Simulation summary

r²SCAN gives HfTh3Pd12 [P-3m1] a lattice constant a of 5.816 Å and a lattice constant c of 9.716 Å. PBE+D3(BJ) predicts that LaTe3 [Cmcm] has a lattice constant a of 4.382 Å, a lattice constant b of 26.01 Å, a lattice constant c of 4.371 Å, a density of 6.957 g/cm³, a mean distance to the nearest neighbour of 3.162 Å and a mean spacing of the layers of 13.01 Å. Experiment gives it a = 4.404, c = 4.421 Å (single crystal, synchrotron X-ray diffraction, on the paper's own axes) and a density of 6.88 g/cm³ (orthorhombic (pseudotetragonal)). GGA-PBEsol gives MgCd$_{2}$PAs [P3m1] a lattice constant a of 4.219 Å, a lattice constant c of 6.805 Å, a density of 5.620 g/cm³, a mean distance to the nearest neighbour of 2.689 Å and a shortest distance between two atoms of 2.624 Å. r²SCAN predicts that Al2GaAs3 [Imm2] has a lattice constant a of 4.014 Å, a lattice constant b of 12.04 Å, a lattice constant c of 5.671 Å, a density of 4.223 g/cm³, a mean distance to the nearest neighbour of 2.456 Å and a shortest distance between two atoms of 2.455 Å.